Within MACE-MPA-0+D3(BJ) (machine-learned potential), zinc-blende HgSe (F-43m) (at 6 GPa) is found to have an atomic volume of 26.8 A^3/atom. When HgSe (F-43m) at ambient pressure is measured, the volume is 28.15 Å³/atom (diffraction).
Within PBEsol+D3(BJ)+U, ordered ZnS0.5Te0.5 (P-4m2) (ε_biax = -1.5% in the (001) plane) is found to have an atomic volume of 21.9 A^3/atom.
Within rigid-ion Morse (force field), rutile GeO2 (P42/mnm) (ε_biax = -2.4% in the (001) plane) is found to have a total energy per atom referenced to zero strain of 18.41 meV atom⁻¹ and a mean in-plane stress (negative in compression) of -13.67 GPa.
GaBP2 (P-4m2) was studied in optB88-vdW, where its theoretical smallest direct gap equals 0.880 eV.
Within MACE-MPA-0 (machine-learned potential), ordered Ge0.5Si0.5O2 (I-4) is found to have an E_f of -2.38 eV per atom.
3C-SiC (external pressure of 8 GPa) was studied in HSE06@PBE, where its theoretical smallest direct gap equals 5.812 eV. Experiment gives SiC (cubic, F-43m) at ambient pressure a smallest direct gap of 6.0 eV (300 K).
c-BP was studied in DFT-HSE06, where its theoretical electronic band gap equals 2.00 eV. In experiments on it, the band gap is 2.02 eV.
ordered Mg2Sn0.75Si0.25 (Pm-3m) was studied in DFT-r2SCAN (remark: doubtful: the gap is so narrow that the bands may be inverted), where its orientationally averaged effective hole mass (harmonic average) equals 0.191 mₑ.
Pt2Si3 (P-3m1) was studied in DFT-PBEsol, where its ρ_calc equals 9.972 g cm⁻³, its mean nearest-neighbour distance equals 2.468 Å, its unit cell dimension a equals 3.968 Å, its cell length c equals 5.793 Å and its mean distance between the Si site and its first-shell neighbors equals 2.761 Å.
Within DFT-PBEsol, hexagonal VB2 is found to have an elastic stiffness c13 of 132.9 GPa, an elastic stiffness c33 of 513.6 GPa, an elastic stiffness c44 of 242.8 GPa, a VRH Poisson's ratio of 0.166, a speed of sound (longitudinal, polycrystalline) of 11.08 km s⁻¹ and a polycrystalline transverse sound velocity of 7.008 km s⁻¹.
Within DFT-PBEsol, face-centered tetragonal In (external pressure of 4 GPa) (remark: doubtful) is found to have an average linear CTE at 300 K of 19.52 ppm/°C and a Grüneisen parameter at 300 K of 2.147. In experiments on In (I4/mmm) at ambient pressure, the linear thermal expansion coefficient is 32.1 10⁻⁶/K (293 K, average over axes) and the Grüneisen parameter is 2.42 (adiabatic decompression).
Within LDA (VWN), ordered RuGe0.5Si0.5 (P4/mmm) is found to have a mean carrier speed at the Fermi energy of 8.879 10⁵ m/s.